Simulation summary

Within PBEsol, B3Ni4 (space group Pnma) ((010) plane strained biaxially by +1.6%) is found to have a lattice constant a of 12.00 Å, a lattice constant b of 2.925 Å, a lattice constant c of 6.596 Å, a density of 7.667 g/cm³, a mean distance to the nearest neighbour of 1.991 Å and a shortest distance from B to its first shell of neighbours of 1.776 Å. Measurements on B3Ni4 (Pnma) find a = 11.954, b = 2.982, c = 6.568 Å (diffraction, on the paper's own axes). Measurements on unstrained B3Ni4 (o-B3Ni4, orthorhombic, Pnma) find a density of 7.55 g/cm³. Within PBE, cubic perovskite calcium titanium oxide is found to have a mean electronic relative permittivity of 6.144, a long-wavelength refractive index (mean over directions) of 2.479 and a birefringence (extraordinary less ordinary index) of 0.000. Experimentally, CaTiO3 (Pnma) has an electronic permittivity of 6 (from n squared). Experimentally, CaTiO3 (perovskite, Pnma) has a refractive index of 2.34 (mean index) and a size of the birefringence of 0.017 (at 589 nm). Within r²SCAN, rock-salt strontium sulphide (uniaxial strain ∥ [001]: +3%) (remark: doubtful) is found to have an electron effective mass of 0.43 m_e. Within PBEsol, NbMoS4 (space group P-6m2) (-1% uniaxial strain along [1-100]) is found to have a density of states within about 0.2 eV of the Fermi level of 0.423 states/eV per atom. Within revPBE+U, Cu5EuKPd5 (space group Cmm2) is found to have a largest spin moment on one atom of 6.898 μB. GaIn2N3 (space group P-3m1) ((10-10) plane strained biaxially by +0.75%) was studied in PET-OMAD-S (machine-learned potential), where its lowest optical phonon at the zone centre (negative if imaginary) equals 84.05 cm⁻¹. Within PBE, SnGeSi4 (space group P3m1) is found to have a bulk modulus of 70 GPa. ZrO2 (space group P42/nmc) (-4.5% biaxial strain in the (100) plane, other dimensions held) was studied in PBE, where its energy relative to the unstrained cell equals 62.23 meV/atom and its mean in-plane stress, positive in tension equals -21.13 GPa. Within HSE06, ScAlN2 (space group C2/m) (-3% uniaxial strain along [001], other dimensions held) is found to have a computed smallest direct gap of 2.753 eV. tellurium dibromide (space group P42/mnm) (keeping the TeI2 lattice) was studied in GLLB-SC, where its electron effective mass equals 0.61 m_e. GeHf2O8Si (space group I-4) ((110) plane strained biaxially by +2.4%) was studied in PBEsol, where its mean in-plane stress, positive in tension equals 9.014 GPa. GeNiPtSi (space group Pm) was studied in PW91, where its density of states within about 0.2 eV of the Fermi level equals 0.280 states/eV per atom. Within SevenNet-0 (machine-learned potential), Ba3HfO9Ti2 (space group Pmm2) (uniaxial strain ∥ [010]: -0.8%) is found to have an energy relative to the unstrained cell of 0.597 meV/atom and a uniaxial stress, positive in tension of -1.716 GPa. defect stannite ZnIn2Se4 (space group I-42m) was studied in PBE+D4, where its computed band gap equals 0.8 eV. Experiment gives ZnIn2Se4 (I-42m) a band gap of 2.0 eV (film, 295 K, optical absorption). Within SevenNet-l3i5 (machine-learned potential), ScInAlN3 (space group Imm2) (-1.5% uniaxial strain along [001]) is found to have an energy relative to the unstrained cell of 2.269 meV/atom and a uniaxial stress, positive in tension of -4.422 GPa. wurtzite lithium iodide ((0001) plane strained biaxially by -1.5%) was studied in GLLB-SC, where its hole mass (harmonic mean over directions) equals 1.008 m_e.